Calculated properties

CaPtSi3 (I4mm) by r²SCAN -> calculated electronic band gap 0.00 eV [measured: band gap 0 eV (a metal, no gap)]
orthorhombic intermetallic ZrRhPdAg (Pmmm) by LDA (remark: doubtful: it includes the strain energy of another functional's geometry) -> E_form -0.60 eV/atom
rhombohedral HgMg₄S₂Te₃ (R3m) by MACE-MPA-0 (machine-learned potential) -> E_form -0.88 eV/atom
TiMoRu3Co3 (P4mm) by PET-OMat-S (machine-learned potential) -> bulk elastic modulus 227 GPa
Al2S3 (P3m1) by LDA+SOC -> calculated electronic band gap 1.75 eV [measured: Al2S3 (wurtzite): band gap 4.1 eV (298 K)]
NaCaCdSb (F-43m) by PET-OMAD-S (machine-learned potential) -> aggregate compressional wave velocity V_P 3.464 km s⁻¹, polycrystalline transverse sound velocity 1.988 km s⁻¹, Debye temperature from elastic constants 221.1 K
pyrite-type PdSe₂, under 4 GPa pressure by HSE06 -> calculated electronic band gap 0.00 eV [measured: PdSe2 (Pbca) at ambient pressure: band gap 0.4 eV (thermal gap)]
tetragonal vanadium nickel silicide V₂NiSi (P4/mmm) by SevenNet-l3i5 (machine-learned potential) -> lowest optical phonon frequency at Γ (imaginary shown as negative) 184.6 cm⁻¹
monoclinic barium magnesium arsenide BaMg₂As₂ (C2/m) by WC -> calculated electronic band gap 1.23 eV
orthorhombic hafnium tungsten niobium carbide HfWNb₂C₄ (Pmmm) by PET-OMat-S (machine-learned potential) -> shear modulus (VRH average) 159.4 GPa, VRH Young's modulus 402.7 GPa, polycrystalline Poisson's ratio ν (Hill average) 0.263, aggregate compressional wave velocity V_P 6.764 km s⁻¹, polycrystalline transverse sound velocity 3.836 km s⁻¹, Debye temperature from elastic constants 563.9 K
Ba3OS2 (P-3m1), +1.6% uniaxial strain along [1-100] by PBEsol -> strain energy 0.969 meV atom⁻¹, uniaxial tensile stress (negative in compression) 0.693 GPa
trigonal AlB₅N₆ (P3m1), +1.5% (0001) biaxial strain by GFN1-xTB (tight binding) -> strain energy 7.007 meV atom⁻¹, average in-plane stress (tensile positive) 10.74 GPa
orthorhombic magnesium mercury telluride MgHgTe₂ (Pmn2₁), under 1 GPa pressure by PET-MAD-S 1.6 (machine-learned potential) -> lowest optical phonon frequency at Γ (imaginary shown as negative) 18.04 cm⁻¹
tetragonal niobium boride Nb₃B₂ (P4/mbm) by HISS -> cell volume per atom 12.5 Å3/atom
CsKSe (P42/mmc) by MACE-MPA-0 (machine-learned potential) -> bulk elastic modulus 19 GPa
orthorhombic intermetallic Ta₃Rh₅ (Cmmm), -1.6% (001) biaxial strain by PBEsol -> lowest optical phonon frequency at Γ (imaginary shown as negative) 95.08 cm⁻¹
hexagonal TaSi₂C₃ (P6₃mc) by HSE06 -> cell volume per atom 11.6 Å3/atom
defect stannite ZnGa2Se4 (I-42m), on the lattice of ZnAl2Se4 by PBEsol -> ⟨d_NN⟩ 2.431 Å, mean distance between the gallium site and the 4 closest atoms 2.428 Å
cubic titanium chromium nitride Ti₃CrN₄ (Pm3̄m) by MACE-MPA-0 (machine-learned potential) -> Debye temperature from elastic constants 741.1 K
tetragonal intermetallic Nb₂VRh (P4/mmm) by AM05 -> cell volume per atom 15.4 Å3/atom
L12-ordered CoPt₃, -3% (001) biaxial strain by PBEsol -> calculated electronic band gap 0.00 eV
Cd2HgZnS4 (R3m) by PBEsol -> cell volume per atom 23.4 Å3/atom
Ge-I, under 1 GPa pressure by r²SCAN -> cell volume per atom 22.5 Å3/atom [measured: Ge (Fd-3m) at ambient pressure: volume 22.63 Å³/atom (298 K, diffraction)]
orthorhombic intermetallic HfTa₂W₃ (Cmm2) by PBEsol -> cell volume per atom 17.0 Å3/atom
orthorhombic Sc₄PAs₃ (Cmmm), uniaxial strain ∥ [010]: +1.5% by r²SCAN -> first-shell As bond distance (max.) 2.788 Å, avg. transverse strain ε_T -0.219 %
orthorhombic ZnInNO (Pmc2₁) by HSE06 -> calculated lowest direct band-gap energy E_dir 1.345 eV
MnCuAl2 (P4/mmm) by r²SCAN -> lowest optical phonon frequency at Γ (imaginary shown as negative) 173.7 cm⁻¹
hexagonal Ti₄PN₂S (P6̄m2) by HSE12s -> density of electronic states g(E) within roughly 0.2 eV on either side of the Fermi level 0.301 states/eV per atom
tetragonal manganese nickel phosphide MnNi₅P (P4/mmm) by PBEsol -> lattice parameter along the a axis 3.551 Å, c lattice constant 6.174 Å, density ρ 8.092 g cm⁻³, ⟨d_NN⟩ 2.293 Å
monoclinic silver tantalum oxide AgTaO₃ (C2/m) by r²SCAN (remark: doubtful: two programs disagree under PBEsol) -> β angle of the conventional unit cell 94.07 degrees
orthorhombic platinum cobalt nickel germanide PtCo₂NiGe₂ (Pmm2) by HSE06 (remark: doubtful: the cell isn't fully relaxed) -> cell volume per atom 13.6 Å3/atom
rhombohedral intermetallic Nb₄Ru (R3̄m) by SCAN (remark: doubtful: it includes the strain energy of another functional's geometry) -> E_form -0.23 eV/atom